| Compound | Space group | Case | observed | Theory | Remark | Cell volume per atom [Å³ per atom] |
|---|---|---|---|---|---|---|
| AlIn$_2$GaAs$_4$ | P$\bar{4}$2m, no. 111 | uniaxial strain ε = +0.8% along [001] | - | DFT-PBEsol | - | 25.4 |
| cubic SrF2 | Fm-3m | - | volume 15.54 Å³/atom (diffraction) | RPBE | - | 17.7 |
| ZrTiN$_2$ | P2/m, no. 10 | uniaxial strain ε = -1.2% along [001] | - | DFT-PBEsol | - | 10.5 |
| Sr$_2$TiSnO$_6$ | Fm$\bar{3}$m, no. 225 | +2% (001) biaxial strain | - | DFT-PBEsol | - | 12.9 |
| TiYSc$_2$O$_6$ | R32, no. 155 | - | - | DFT-PBE | - | 12.5 |
| In3V3As8 | Pm | - | - | DFT-PBEsol | - | 23.9 |
| NiS | Fm$\bar{3}$m, no. 225 | +0.5% (001) biaxial strain | unstrained NiS (R3m): volume 13.96 Å³/atom (diffraction) | DFT-r2SCAN | - | 13.1 |
| Pb$_2$SnHfO$_6$ | P4/mmm, no. 123 | - | - | DFT-PBEsol | - | 13.7 |
| In$_6$Ga$_2$Se$_5$S$_3$ | Pm, no. 6 | -0.8% (001) biaxial strain | - | DFT (LDA) | - | 26.1 |
| AgCu$_2$Sn | R$\bar{3}$m, no. 166 | 3 GPa | - | DFT-PBEsol | - | 15.1 |
| BaSrZr$_2$O$_6$ | Pmm2, no. 25 | +0.75% (001) biaxial strain | - | DFT-PBE | - | 15.0 |
| Cd$_3$Zn$_3$P$_4$ | P$\bar{4}$2m, no. 111 | - | - | DFT-PBE | - | 21.5 |
| Sr2InNbS6 | Pmm2 | - | - | PET-OMat-S (machine-learned potential) | - | 26.5 |
| La3NbO7 | Cmcm | +1% biaxial strain in the (001) plane | unstrained La3NbO7 (Cmcm): volume 15.01 Å³/atom (diffraction) | DFT-PBE | - | 15.4 |
| WGeSi | Cmcm, no. 63 | +1% (010) biaxial strain | - | PET-OMAD-S (machine-learned potential) | - | 14.4 |
| Sn$_5$Ge$_2$Si$_3$ | R3m, no. 160 | - | - | PET-MAD-S 1.6 (machine-learned potential) | - | 28.0 |
| Sc$_2$H$_3$Br$_3$ | R32, no. 155 | - | - | vdW-DF-cx | - | 16.0 |
| Li4ZnCd3As4 | P-43m | at 4 GPa | - | MACE-MPA-0 (machine-learned potential) | - | 19.1 |
| CdS | P6$_3$mc, no. 186 | - | CdS (F-43m): volume 24.81 Å³/atom (diffraction) | DFT (LDA) | - | 24.4 |
| Ge8SSe7 | Pm | -1.2% biaxial strain in the (001) plane | - | DFT (LDA) | - | 20.7 |
| SrCaZr$_2$O$_6$ | I$\bar{4}$2m, no. 121 | - | - | rigid-ion Morse (force field) | - | 13.7 |
| InGa$_3$Te$_4$ | P3m1, no. 156 | - | - | PBE+D3(BJ) | - | 31.2 |
| NbSn2S6 | P-3m1 | at 3 GPa | - | r²SCAN+rVV10 | - | 20.3 |
| GeSi$_7$ | Pmm2, no. 25 | 2 GPa | - | GFN1-xTB (tight binding) | - | 21.8 |
| SnSi$_3$O$_8$ | C2/m, no. 12 | - | - | DFT-PBE | - | 9.1 |
| PtAl$_2$ | P4/mmm, no. 123 | - | PtAl2 (Fm-3m): volume 17.20 Å³/atom (diffraction) | DFT-PBEsol | - | 17.3 |
| GaAlP$_2$ | R3m, no. 160 | 6 GPa | - | revPBE+D3(BJ) | - | 18.7 |
| Cu$_2$InAlSe$_4$ | P$\bar{3}$m1, no. 164 | - | - | DFT-PBE | - | 25.0 |
| Bi$_2$AlFeO$_6$ | R3, no. 146 | uniaxial strain ε = -3% along [0001] | - | MACE-MPA-0 (machine-learned potential) | not the ground state | 12.1 |
| LiAgB2C2 | P-3m1 | - | - | DFT-PBE | - | 8.9 |
| HfZrSnS6 | P3m1 | at 6 GPa | - | DFT-PBE | - | 20.2 |
| Sr$_2$BN$_2$Cl | R$\bar{3}$m, no. 166 | - | Sr2BN2Cl (Pnma): volume 19.73 Å³/atom (diffraction) | DFT-PBEsol | - | 20.2 |